First-principles data

Zr4InGaC2 (R-3m)
functional: HSE06 hybrid DFT
mean atomic volume: 17.5 Å3/atom

pyrite-type plumbic oxide
functional: WC
mean atomic volume: 13.5 Å3/atom
measured: PbO2 (P42/mnm): volume = 13.87 Å³/atom (diffraction)

K₂GeI₆ (I4/m, #87)
functional: MS-B86bl
mean atomic volume: 45.3 Å3/atom

Ta3VC4 (Pm-3m), +0.8% uniaxial strain along [001]
functional: r2SCAN meta-GGA
mean atomic volume: 10.8 Å3/atom

NdY₂O₄Cl (P4/mmm, #123)
functional: GGA-PBEsol
mean atomic volume: 16.8 Å3/atom

Na₂Al₂As₃ (sodium aluminum arsenide) (P2₁/c, #14), -1.2% biaxial strain parallel to (010)
functional: r2SCAN meta-GGA
mean atomic volume: 22.3 Å3/atom
measured: unstrained Na2Al2As3 (P21/c): volume = 22.70 Å³/atom (diffraction)

Ir-Pb compound Ir₇Pb (Fm3̄m, #225)
functional: SG4
mean atomic volume: 14.9 Å3/atom

Cs-K-Mg-Pb compound CsKMgPb (P2₁/m, #11)
functional: WC
mean atomic volume: 42.7 Å3/atom

Ga₃AlPAs₃ (Pmm2, #25), ε_[100] = -1.5%, uniaxial
functional: GGA-PBEsol
mean atomic volume: 21.9 Å3/atom

NbWMoS₆ (niobium tungsten molybdenum sulfide) (P3m1, #156)
functional: DFT-LDA
mean atomic volume: 17.1 Å3/atom

Sr2BiSbO6 (R-3), at 12 GPa
functional: HSE06 hybrid DFT
mean atomic volume: 13.7 Å3/atom

W-Ru-Ir-Pt compound W₂Ru₄IrPt (P1, #1)
functional: r2SCAN meta-GGA
mean atomic volume: 14.2 Å3/atom

ZrGe₅As₈ (I4̄, #82)
functional: PET-MAD-S 1.6 (machine-learned potential)
mean atomic volume: 22.6 Å3/atom

Ta4Ag (I4/m)
functional: BEEF-vdW
mean atomic volume: 18.4 Å3/atom

elemental lead (Pm3̄n, #223)
functional: rSCAN
mean atomic volume: 32.1 Å3/atom
measured: Pb (Fm-3m): volume = 30.33 Å³/atom (diffraction)

Cd₃CaO₄ (cadmium calcium oxide) (Cmmm, #65), -0.5% biaxial strain parallel to (001)
functional: GGA-PBEsol
mean atomic volume: 13.1 Å3/atom

MgZn₂InGaO₆ (Pm, #6), +1% biaxial strain parallel to (001)
functional: GGA-PBEsol
mean atomic volume: 12.0 Å3/atom

La6FeCoSn2 (I4mm), -3% uniaxial strain along [100]
functional: GGA-PBEsol
mean atomic volume: 27.5 Å3/atom

terbium oxide telluride (I4/mmm, #139)
functional: GGA-PBEsol
mean atomic volume: 18.8 Å3/atom
measured: volume = 19.32 Å³/atom (diffraction)

Sn3PbTe4 (Pm-3m), at 6 GPa
functional: HSE06 hybrid DFT
mean atomic volume: 29.3 Å3/atom

Cd4N3 (I4/mmm)
functional: SevenNet-l3i5 (machine-learned potential)
mean atomic volume: 15.5 Å3/atom

C₁₈H₁₂N₄ (P1̄, #2), at 1 gigapascals
functional: r²SCAN+D3(BJ)
mean atomic volume: 9.8 Å3/atom
measured: C18H12N4 (P-1) at ambient pressure: volume = 11.19 Å³/atom (295 K, diffraction)

MgCd3SeTe3 (P3m1), -3.6% biaxial strain in the (0001) plane
functional: DFT-LDA
mean atomic volume: 30.0 Å3/atom

L12 FePd3 (Pm-3m), spins ferromagnetic
functional: WC
mean atomic volume: 14.2 Å3/atom